Computed values

Q: What does MACE-MPA-0 (machine-learned potential) give for Mn4PdFe intermetallic in Amm2?
A: The B0 is 105 GPa.

Q: What does PBEsol give for NaSrSnNbO6 in F-43m?
A: The V/N is 13 Å³/atom.

Task: estimate the PET-OMat-S (machine-learned potential) result for Mg4SSe2Te in C222.
Answer: ΔHf -1.2 eV per atom

Task: estimate the PBEsol result for Zn4Cd2S5Te in P3.
Answer: hole effective mass mh* harmonically averaged over directions 0.349 m_0

Q: What does PBEsol give for CoRhNi10 in I4/mmm (+2.25% shear strain between [001] and [110])?
A: The density of electronic states g(E) within roughly 0.4 eV on either side of the Fermi level is 1.430 states/eV per atom, the near-EF spin polarization is -56.90 %, the largest atomic spin magnetic moment is 1.752 μ_B, the energy difference ΔE with respect to the unstrained lattice is 2.631 meV atom⁻¹ and the shear stress is 3.487 GPa.

Q: What does GLLB-SC give for Zn4SSe3 in Pmm2?
A: The calculated minimum direct band gap is 2.399 eV.

Q: What does r2SCAN give for NiAgCuAl intermetallic in Pmmm (+3% biaxial strain in the (001) plane)?
A: The V/N is 13 Å³/atom.

Q: What does r2SCAN give for RhPdIn2 intermetallic in Pm-3m?
A: The V/N is 17 Å³/atom.

Task: estimate the LDA result for TaCuAl intermetallic in Imma.
Answer: calculated band gap 0.0 eV

Experiment gives ZnAg2GeS4 (phase not stated) a formation enthalpy of -448.9 kJ/mol (298.15 K, from equilibrium with GeS, Ge and ZnS, extrapolated from about 500 K, EMF of galvanic cells).
Task: estimate the PET-OMAD-S (machine-learned potential) result for ZnAg2GeS4 in I-42m.
Answer: ΔHf -0.4 eV per atom

Q: What does PBEsol give for Ti3S in P6322?
A: The minimum optical phonon frequency ω_min at the Γ point (imaginary modes negative) is 44.95 cm-1.

Q: What does rev-vdW-DF2 give for OsAs6O12 in R-3?
A: The ΔHf is -1.2 eV per atom.

Task: estimate the PET-OMat-S (machine-learned potential) result for Cd4MgS2Se3 in R3m.
Answer: B0 48 GPa

Task: estimate the r²SCAN+D3(BJ)-ATM result for ilmenite SnCdO3.
Answer: V/N 13 Å³/atom

Task: estimate the BLYP result for AgCu5 intermetallic in P-62m.
Answer: C33 206.1 GPa, C44 32.69 GPa, Poisson's ratio νH in the Hill approximation 0.378, polycrystalline longitudinal sound velocity 4.372 km s⁻¹, transverse elastic wave velocity in the polycrystal 1.934 km s⁻¹ and θD from the mean sound velocity 273.0 K

Experimentally, unstrained TiRu (B2, Pm-3m) has a band gap of 0 eV (a metal, no gap).
Q: What does r2SCAN give for B2 TiRu in Pm-3m (+6.75% shear strain between [110] and [001])?
A: The calculated band gap is 0.0 eV.

Task: estimate the r2SCAN result for Cd2Ge2Sb3P in C2.
Answer: Cd-site bond length averaged over the 4 nearest neighbours 2.758 Å

Task: estimate the HSE06+D3 result for Ga7AlSe5S3 in P3m1 (+1.5% biaxial strain in the (0001) plane).
Answer: lattice parameter a 3.747 Å, cell parameter along the c axis 32.19 Å, calculated density 4.268 g/cc, avg. NN distance rNN 2.424 Å, shortest Al–neighbor distance in the first coordination shell 2.439 Å and longest Al bond length in the first coordination shell 2.502 Å

Q: What does r²SCAN+D3(BJ)-ATM give for C8H10P2 in P21/c (at 2 GPa) (remark: doubtful)?
A: The hole effective mass mh* harmonically averaged over directions is 2.673 m_0.

Task: estimate the SevenNet-l3i5 (machine-learned potential) result for PbMg2ZnSe4 in Pm.
Answer: Hill-averaged shear modulus GH 7.35 GPa, Young's modulus (Voigt–Reuss–Hill average) 20.76 GPa, Poisson's ratio νH in the Hill approximation 0.412, polycrystalline longitudinal sound velocity 3.277 km s⁻¹, transverse elastic wave velocity in the polycrystal 1.269 km s⁻¹ and θD from the mean sound velocity 139.5 K

Experiment gives Ni3Sn4 (C2/m) a volume of 17.86 Å³/atom (diffraction).
Q: What does PBEsol give for Ni3Sn4 intermetallic in C2/m?
A: The V/N is 17 Å³/atom.

Q: What does r2SCAN give for Mo2ZnO4 (molybdenum zinc oxide) in Fd-3m (-1.5% uniaxial strain along [110])?
A: The V/N is 11 Å³/atom.

Q: What does PET-OMAD-S (machine-learned potential) give for Ga2Al4AsBi5 in P3m1?
A: The V/N is 30 Å³/atom.

Q: What does PET-MAD-S 1.6 (machine-learned potential) give for Cu4Ag2Al9 intermetallic in C2?
A: The V/N is 15 Å³/atom.

Task: estimate the HISS result for VMnAl2 intermetallic in P4/mmm.
Answer: density of electronic states g(E) within roughly 0.2 eV on either side of the Fermi level 0.319 states/eV per atom, near-EF spin polarization -75.27 % and largest atomic spin magnetic moment 3.465 μ_B

Measurements on C9H8ClNO3 (P-1) find a volume of 10.76 Å³/atom (120 K, diffraction).
Q: What does HSE06+D3 give for C9H8ClNO3 in P-1?
A: The V/N is 11 Å³/atom.

Task: estimate the r2SCAN result for IrCu6 in R-3m (-0.5% uniaxial strain along [0001]).
Answer: average transverse strain 0.119 %

Q: What does PET-MAD-S 1.6 (machine-learned potential) give for Al3InBAs5 in R3m?
A: The V/N is 22 Å³/atom.

Q: What does LDA give for C2As2F12N2Te4 in P21/c?
A: The calculated band gap is 1.5 eV.

Q: What does optB86b-vdW give for Cu4In3Bi in Pmm2?
A: The density of electronic states g(E) within roughly 0.4 eV on either side of the Fermi level is 0.379 states/eV per atom.

Task: estimate the HSE06 result for C5FeS5 in C2/c (remark: doubtful: it includes the strain energy of another functional's geometry).
Answer: ΔHf 0.8 eV per atom

Task: estimate the r²SCAN+D3(BJ) result for C9H5N in P-1.
Answer: lattice parameter a 3.761 Å, length of lattice vector b 8.776 Å, cell parameter along the c axis 10.17 Å, calculated density 1.300 g/cc, avg. NN distance rNN 1.147 Å and shortest C–neighbor distance in the first coordination shell 1.081 Å